C (Fd-3m)
functional: DFT (r2SCAN)
length of lattice vector a: 3.563 Å
observed: a = 3.57 Å (diamond)

Sn3Ge2 (Cm), neutral Sn vacancy (site 2 of 6), 30-atom cell, Ge-rich
functional: r2SCAN+SOC
remark: doubtful: it includes the strain energy of another functional's geometry
formation enthalpy: 2.17 eV

Y2FePt3Si4 (C222), indium-on-silicon substitution (In_Si) (site 1 of 3), 1 out of 12
functional: DFT (r2SCAN)
substitution energy: 1.02 eV

TiSnTaS6 (Cm), isolated sheet, number of layers: 2
functional: rVV10
E_vac − E_F: 5.79 eV

NiSn6Bi (C2/m)
functional: SG4
calculated band-gap energy: 0.00 eV

Zn4S2SeTe (I-4), neutral sulfur on the selenium site (S_Se), supercell of 32 atoms
functional: hybrid DFT (HSE06)
calculated maximum gap around the Fermi energy: 2.563 eV
calculated energy gap between occupied and unoccupied states: 2.563 eV

Mg2Ir2Li3Zn (C222)
functional: RPA@r2SCAN
remark: doubtful: the cell and its end members may not have kept one structure
ΔH_mix relative to MgIrZn2 (I4/mmm) and MgIrLi2 (I4/mmm): -22.14 meV per atom

FeSn, film with its surfaces parallel to the (10-11) planes, approximately 8 Å thick, with Ge on the outermost Sn sites
functional: DFT (r2SCAN)
N(E) within ~0.2 eV of E_F: 0.456 states/eV per atom
spin polarization around the Fermi energy: -20.47 %
maximum site-projected spin moment: 2.829 μ_B

FeCoGe4 (Cmmm)
functional: hybrid DFT (HSE06)
N(E) within ~0.4 eV of E_F: 0.163 states/eV per atom
spin polarization around the Fermi energy: 23.34 %
maximum site-projected spin moment: 1.692 μ_B

Ti5Mo3 (110) surface (P4/mmm), thickness t = 4.5 Å
functional: EAM (force field)
surface formation energy: 1.60 J m-2

TiPd4Au3 (C2/m), nickel-on-gold substitution (Ni_Au) (next to 4 Au and 8 Pd), 1 out of 12
functional: DFT (r2SCAN)
N(E) within ~0.4 eV of E_F: 0.567 states/eV per atom

Y5PtZn4 (101) surface (P4/mmm), thickness t = 6.9 Å
functional: HSEsol
E_vac − E_F: 3.42 eV

SrHN (110) surface (I4mm), thickness t = 13.2 Å
functional: HISS
calculated direct gap E_g,dir: 2.298 eV

In2HfCl2Br4 (110) surface (C2/m), thickness t = 11.7 Å
functional: DFT-LDA
valence band maximum below the vacuum level: 6.65 eV

Li2BaSiSSe3 (Cm)
functional: DFT-LDA
ΔE_f: -1.32 eV/atom

AgSbTe2 (P-3m1), neutral tellurium on the silver site (Te_Ag) (site 1 of 2), 36-atom supercell, referenced to the pure elements
functional: BEEF-vdW
remark: doubtful: it includes the strain energy of another functional's geometry
formation enthalpy: 0.15 eV

Ti2SiAs3 (P-4m2), neutral oxygen at an interstitial site (O_i), 24-atom supercell, referenced to the pure elements
functional: DFT (r2SCAN)
formation enthalpy: -1.73 eV

BiSbSi3S9 (P63)
functional: DFT (r2SCAN)
direction-averaged hole mass m_h (harmonic mean): 1.227 m₀

In5GaSe3S3 (Cm)
functional: rev-vdW-DF2
direction-averaged hole mass m_h (harmonic mean): 0.239 m₀

Ti8AlS9 (R3m), two widely spaced dopants
functional: DFT-LDA
N(E) within ~0.4 eV of E_F: 0.412 states/eV per atom

CaScAu4 (P4/mmm), lithium-on-gold substitution (Li_Au) (next to 5 Au, 4 Ca and 1 Sc), 1 out of 16
functional: hybrid DFT (HSE06)
N(E) within ~0.4 eV of E_F: 0.403 states/eV per atom

Nb10Si7 (P-31m), Ga substituting for Si (6-fold site), 1 in 14
functional: DFT (r2SCAN)
N(E) within ~0.4 eV of E_F: 0.470 states/eV per atom

Sr4Mg3 (Cmmm), indium-on-magnesium substitution (In_Mg), 1 out of 12
functional: HSE12
N(E) within ~0.4 eV of E_F: 0.790 states/eV per atom

Ti2Rh4Ni2B (I4/mmm)
functional: hybrid DFT (HSE06)
N(E) within ~0.2 eV of E_F: 0.492 states/eV per atom